| crystal | space group | case | functional | remark | result | measured |
|---|---|---|---|---|---|---|
| t-LaNbO4 | - | tantalum dopant on a niobium site (Ta_{Nb}), substituted fraction x = 1/8 | DFT-HSE06 | - | calculated max. energy gap near EF 5.793 eV; calculated HOMO-LUMO energy gap ΔEHL 5.793 eV | LaNbO4 (C2/c): optical gap 4.35 eV (from a fit that allows for excitons, at an unstated temperature, by diffuse reflectance, on a powder) |
| Zn3Se2Te | I-4m2 | - | PBE0 | - | calculated max. energy gap near EF 2.623 eV; calculated HOMO-LUMO energy gap ΔEHL 2.623 eV | - |
| BeZnSe2 | Pna21 | chlorine dopant on a selenium site (Cl_{Se}) (site 1 of 2), substituted fraction x = 1/16 | GW (G0W0 from r²SCAN) | - | calculated max. energy gap near EF 1.578 eV; calculated HOMO-LUMO energy gap ΔEHL 0.936 eV | - |
| Yb2RuH6 | Fm-3m | - | DFT-HSE06 | 4f levels left out | calculated max. energy gap near EF 4.030 eV; calculated HOMO-LUMO energy gap ΔEHL 4.030 eV | - |
| Ga3AlN2P2 | Amm2 | boron dopant on an aluminum site (B_{Al}), substituted fraction x = 1/4 | DFT-HSE06 | - | calculated max. energy gap near EF 0.239 eV; calculated HOMO-LUMO energy gap ΔEHL 0.239 eV | - |
| c-In2O3 | - | silver dopant on an indium site (Ag_{In}) (site 1 of 2), substituted fraction x = 1/16 | PBEsol0 | - | calculated max. energy gap near EF 2.896 eV; calculated HOMO-LUMO energy gap ΔEHL 2.896 eV; net spin magnetic moment per cell 2 μB; largest atomic spin magnetic moment 0.840 μB | undoped In2O3 (Ia-3): band gap 2.8 eV (indirect) |
| 3C-SiC | - | niobium dopant on a silicon site (Nb_{Si}), substituted fraction x = 1/27 | DFT-HSE06 | - | calculated max. energy gap near EF 2.159 eV; calculated HOMO-LUMO energy gap ΔEHL 0.000 eV | undoped SiC (3C, F-43m): band gap 2.3 eV (indirect) |
| Ca3Ga2O6 | I4/mmm | - | DFT-HSE06 | - | calculated max. energy gap near EF 3.285 eV; calculated HOMO-LUMO energy gap ΔEHL 3.285 eV | - |
| tetragonal CaWO4 | - | scandium dopant on a tungsten site (Sc_{W}), substituted fraction x = 1/8 | HISS | - | calculated max. energy gap near EF 2.844 eV; calculated HOMO-LUMO energy gap ΔEHL 1.297 eV; net spin magnetic moment per cell 3 μB; largest atomic spin magnetic moment 0.676 μB | - |
| CuC4N2H4Cl2 | - | sheet | PBEsol+SOC | - | calculated max. energy gap near EF 0.503 eV; calculated HOMO-LUMO energy gap ΔEHL 0.503 eV | - |
| RhSbSe | P213 | Ge substituting for Sb, 1 in 16 | DFT-HSE06 | - | calculated max. energy gap near EF 1.109 eV; calculated HOMO-LUMO energy gap ΔEHL 0.000 eV | - |
| Ge4SSe3 | - | Sb substituting for Ge (site 1 of 3) in a sheet, 1 in 16 | sX-LDA | doubtful: the k-mesh, or the interpolation on it, may be too coarse | calculated max. energy gap near EF 0.624 eV; net spin magnetic moment per cell 1 μB; largest atomic spin magnetic moment 0.398 μB | - |